DFT results

Calculations on Hf₄Ti₂Si₃Ge (space group Amm2) with PBEsol yield a volume of 17.0 Å³ per atom.
Calculations on YNiZn₃ (space group P2₁/m) with PBEsol yield a volume of 16.3 Å³ per atom.
Experimentally, MnRhAs (P-62m) has a volume of 15.02 Å³/atom (diffraction). Calculations on MnRhAs (space group P6₃mc) with PET-OMat-S (machine-learned potential) yield a volume of 15.4 Å³ per atom.
With PET-MAD-S 1.6+D3(BJ) (machine-learned potential), we obtain for Cs2PtF4BrCl (space group I4mm) a volume of 22.6 Å³ per atom.